Ti2VFe (P4/mmm) by SevenNet-l3i5 (machine-learned potential) -> modulus of rigidity (Hill average) 39.82 GPa, Hill Young's modulus EH 110.5 GPa, C11 251.7 GPa, C12 131.8 GPa, C13 128.6 GPa, C33 202.2 GPa
NpS (Fm-3m) by DFT-r2SCAN -> density of electronic states g(E) within roughly 0.2 eV on either side of the Fermi level 1.826 states/eV per atom, mean magnitude of the group velocity on the Fermi surface 1.650 10⁵ m/s, spin polarisation in the vicinity of the Fermi level 71.12 %, maximum site-projected spin moment 3.629 μ_B [experiment: ordered moment 0.7 μB (for Np)]
BaLaPd2Ga2 (11-20) (P-3m1, no. 164), 4.5 Å thick film by DFT-PBEsol -> calculated band gap 0.00 eV
Ba2LaNbO6 (R-3), neutral Ba vacancy, 30-atom cell, from the pure elements by DFT-PBEsol -> defect formation energy 7.68 eV
Rb2AuCl (10-10) (R-3m, no. 166), 6.8 Å thick film by DFT-HSE06 -> electron affinity (EA) 2.81 eV
MnAsS4 (C2/m, no. 12), 2D sheet, 2 ML by rVV10 -> net magnetization 0.35 Bohr magnetons per atom
FePt6Pd (P4/mmm, no. 123) by BEEF-vdW -> density of electronic states g(E) within roughly 0.4 eV on either side of the Fermi level 1.074 states/eV per atom, spin polarisation in the vicinity of the Fermi level -11.21 %, maximum site-projected spin moment 3.220 μ_B
TaIrCo (10-10) (P6_3/mmc, no. 194), 11.0 Å thick film by DFT-PBEsol -> work function φ 3.87 eV
HfCoNiSi3 (R3m, no. 160), platinum-on-nickel substitution, on 1 of 4 sublattice sites by DFT-r2SCAN -> substitution energy -0.64 eV
ZnSnGe2O7 (C2, no. 5), neutral oxygen-site vacancy (site 1 of 4), 33-atom supercell by DFT-HSE06 -> mean outward displacement of first-shell atoms from the defect site -0.286 angstrom, max. displacement of host atoms 0.416 angstrom
Y2PdAs2 (11-20) (P6_3mc, no. 186), 8.5 Å thick film by DFT-PBEsol -> average nearest-neighbor distance ⟨dNN⟩ 2.664 angstrom, geometric slab thickness excluding atomic radii 6.686 angstrom, minimum nearest-neighbour distance 2.440 angstrom
Co (111) (Fm-3m, no. 225), 6.0 Å thick film by DFT-PBEsol -> density of electronic states g(E) within roughly 0.2 eV on either side of the Fermi level 1.297 states/eV per atom, spin polarisation in the vicinity of the Fermi level -77.89 %, maximum site-projected spin moment 1.732 μ_B, M_orb for the most magnetic atomic species 0.077 μ_B
AuCu4 (110) (I4/m, no. 87), 12.4 Å thick film by r2SCAN+SOC -> work function φ 4.31 eV
Ag3Cu4 (R-3m, no. 166) by MACE-MPA-0 (machine-learned potential) -> compression modulus 105 GPa
TiSnPt2S8 (P3m1, no. 156) by r2SCAN+rVV10 -> unit cell dimension a 3.547 angstrom, c 22.12 angstrom
BaSr2ZnF8 (P2/m, no. 10), neutral strontium-site vacancy, relative to the pure elements, supercell of 36 atoms by MS0 (remark: doubtful: it includes the strain energy of another functional's geometry) -> defect formation energy 12.49 eV